Computed values

Calculations on CsK2P [#225] with PET-MAD-S 1.6+D3(BJ) (machine-learned potential) yield a lowest optical phonon at the zone centre (negative if imaginary) of 82.83 cm⁻¹.
Calculations on NaTl-type LiZn (sheared by +3.6% between the [001] and [110] axes) with DFT-PBE yield a computed band gap of 0.0 eV.
Calculations on B2 ZrRu (under biaxial strain of +1.5% in the (001) plane) with DFT-PBEsol yield a resistivity at 300 K of 7 μΩ cm.
With DFT-PBE, we obtain for body-centered cubic lithium (1 GPa) an elastic constant C44 of 11.72 GPa and a Poisson's ratio (Hill average) of 0.380. Experiment gives Li (bcc, Im-3m) at ambient pressure a C44 of 8.78 GPa (single crystal, 298 K) and a Poisson's ratio of 0.36 (polycrystal, derived from measured elastic moduli).
With DFT-PBEsol, we obtain for HfSnTiN3 [I4mm] a formation energy of -0.9 eV per atom.
With DFT-PBEsol, we obtain for Ga2AlAs3 [#119] a transverse speed of sound in a polycrystal of 2.967 km/s and an elastic Debye temperature of 346.0 K.
With GFN1-xTB (tight binding), we obtain for fluorite-type CoSi2 [Fm-3m] (+0.75% uniaxial strain along [001]) (remark: without LO-TO splitting) a highest zone-center phonon frequency of 337 cm⁻¹.
With DFT-r2SCAN, we obtain for Ti2CN [#160] (in the Hf2CN lattice) a resistivity times mean free path, ρλ (in the basal plane) of 14.79 10⁻¹⁶ Ω m² and a resistivity times mean free path, ρλ (along c) of 14.38 10⁻¹⁶ Ω m².
Calculations on gamma-titanium aluminide [#123] with PW91 yield a density of states within about 0.2 eV of the Fermi level of 0.901 states/eV per atom and a mean Fermi velocity of 3.713 10⁵ m/s.
With DFT-r2SCAN, we obtain for MgNiP [#216] (remark: doubtful: it includes the strain energy of another functional's geometry) a formation energy of -0.5 eV per atom.
With DFT-r2SCAN, we obtain for In3P2Sb [#44] a hole mass (harmonic mean over directions) of 0.094 m_e.
Calculations on 4H diamond (carbon) with PET-OMAD-S (machine-learned potential) yield a volume of 6 Å³ per atom. As measured, C (Fd-3m) has a volume of 5.67 Å³/atom (293 K, diffraction).